Simulation summary

- La6CoZn2 (space group P-62m): hybrid DFT (HSE06) density of states within about 0.4 eV of the Fermi level 0.962 states/eV per atom
- ordered InP$_{0.5}$Sb$_{0.5}$ (space group P3m1, no. 156), neutral indium vacancy (VIn) (site 5 of 6), calculated in a cell of 36 atoms: hybrid DFT (HSE06) (remark: doubtful: the moment doesn't fit the electron count, so bands are partly filled on this k-mesh) calculated gap between filled and empty levels 0.000 eV, net spin moment of the cell 0.500 μB, largest spin moment on one atom 0.075 μB
- GaSF (space group Pnnm, no. 58), two-dimensional structure, number of layers: 4: HSE06+D3 electron affinity 4.65 eV
- K4ZnSb2 (space group R-3m), (11-20) surface, 5.9 Å film: HSE12 (remark: doubtful: it includes the strain energy of another functional's geometry) surface energy 0.21 J/m2
- Cs$_{2}$TeCl$_{4}$I$_{2}$ (space group I4/m, no. 87), neutral tellurium on the iodine site (TeI), calculated in a cell of 36 atoms: DFT (LDA) net spin moment of the cell 1.001 μB, largest spin moment on one atom 0.406 μB
- Zr$_{3}$CoBi (001) (space group P2$_{1}$/m, no. 11), slab thickness = 13.9 Å: DFT (r2SCAN) surface energy 1.23 J/m2
- caesium lead iodide (CsPbI$_{3}$) (space group Cmcm, no. 63), (110) slab, slab thickness = 9.0 Å: mTASK ionization potential 5.89 eV [experiment: CsPbI3 (orthorhombic perovskite, Pnma): ionisation energy = 6.25 eV (film, UPS with fitted band onset)]
- Y$_{2}$Rh$_{3}$Ge (space group R$\bar{3}$m, no. 166), silicon dopant on a germanium site (SiGe), 1/4 substitution: BEEF-vdW density of states within about 0.4 eV of the Fermi level 0.527 states/eV per atom
- niobium disulphide (NbS$_{2}$) (space group R3m, no. 160), two-dimensional structure, layer number N = 1: HSE06+D3(BJ) calculated band gap 0.00 eV [experiment: bulk NbS2 (2H, P63/mmc): band gap = 0 eV (a metal, no gap)]
- BaYCo$_{4}$P$_{4}$ (space group P4/mmm, no. 123): PET-OMat-S (machine-learned potential) formation energy -0.93 eV/atom
- MnFe$_{8}$Pt$_{2}$Pd (space group Pm, no. 6), neutral manganese on the iron site (MnFe) (site 2 of 5), calculated in a cell of 24 atoms: hybrid DFT (HSE06) (remark: not the ground state; doubtful: the cells may differ in a second way, such as a distortion that only some of them made, so their differences needn't come from the stated change) density of states within about 0.4 eV of the Fermi level 0.359 states/eV per atom, spin polarisation near the Fermi level -51.08 %, net spin moment of the cell 59.83 μB
- dinickel silicide (Ni$_{2}$Si) (space group Fm$\bar{3}$m, no. 225), (111) slab, slab thickness = 12.1 Å: vdW-DF3-opt1 density of states within about 0.2 eV of the Fermi level 0.471 states/eV per atom
- α-lead(IV) oxide (010) (space group Pbcn, no. 60), slab thickness = 5.9 Å: DFT (r2SCAN) electron affinity 6.92 eV
- TiMnSb (space group Pnma, no. 62): DFT (PBEsol) formation energy -0.30 eV/atom
- Y$_{3}$ScO$_{6}$ (space group R$\bar{3}$, no. 148), germanium dopant on a scandium site (GeSc) (site 1 of 2), 1/4 substitution: DFT (PBEsol) substitution energy 6.63 eV
- ordered Hg$_{0.4}$Zn$_{0.6}$Te (space group I$\bar{4}$m2, no. 119): PET-OMAD-S+D3(BJ) (machine-learned potential) volume 29.4 Å³/atom
- Pd$_{3}$Bi (100) (space group Pmma, no. 51), slab thickness = 7.0 Å: hybrid DFT (HSE06) density of states within about 0.2 eV of the Fermi level 0.400 states/eV per atom
- Ti2TaNbC4 (space group Pmmm), B substituting for C (next to 2 Ta and 4 Ti), 1 in 16: SevenNet-0 (machine-learned potential) substitution energy 0.47 eV
- PtNiCu$_{2}$Al$_{6}$ (010) (space group Cm, no. 8), slab thickness = 8.3 Å: DFT (PBEsol) density of states within about 0.2 eV of the Fermi level 0.342 states/eV per atom
- Si2C (space group Cm), S substituting for C (site 1 of 4), 1 in 12: mBEEF density of states within about 0.4 eV of the Fermi level 0.044 states/eV per atom
- La$_{2}$ScTe$_{2}$S$_{2}$ (100) (space group I4/mmm, no. 139), slab thickness = 11.9 Å: DFT (PBEsol) surface energy 0.53 J/m2
- ZnIn$_{8}$, (100)-cut slab, approximately 10 Å thick, {110} in cubic notation: mTASK work function 3.55 eV
- Cs3ClBr2 (space group P-3m1), (10-10) surface, 17.4 Å film: DFT (PBEsol) ionization potential 4.74 eV
- B$_{5}$P$_{2}$AsSb$_{2}$ (space group P1, no. 1): DFT (PBEsol) transverse speed of sound in a polycrystal 4.856 km/s, elastic Debye temperature 656.6 K
- CsRb2LaF6 (space group C2/m), (010) surface, 10.5 Å film: hybrid DFT (HSE06) calculated band gap 6.70 eV
- Ru$_{2}$CoAl$_{3}$ (100) (space group P4/nmm, no. 129), slab thickness = 8.3 Å: HISS work function 4.86 eV
- Cd3Zn2S2Te3 (space group Imm2), (100) surface, 6.4 Å film: HISS calculated band gap 2.11 eV
- Au$_{3}$Cu$_{8}$ (space group C2/m, no. 12), neutral gold vacancy (VAu) (next to 12 Cu), 33-atom supercell, Au-rich conditions: DFT (PBEsol) formation energy 1.72 eV
- Pd3NiSi4 (space group Pm), neutral Ni vacancy, 32-atom cell: hybrid DFT (HSE06) density of states within about 0.4 eV of the Fermi level 0.228 states/eV per atom
- Zr$_{3}$MoRu$_{2}$Si$_{3}$ (space group Cm, no. 8), neutral silicon on the ruthenium site (SiRu), relative to the pure elements, supercell of 27 atoms: r2SCAN+D3(BJ) formation energy 1.67 eV
- trirutile-type nickel tantalate (100), slab thickness = 7.1 Å: SevenNet-0 (machine-learned potential) surface energy 1.00 J/m2
- LiLaPtSn (space group F$\bar{4}$3m, no. 216), gold dopant on a platinum site (AuPt), 1/8 substitution: DFT (r2SCAN) substitution energy 1.12 eV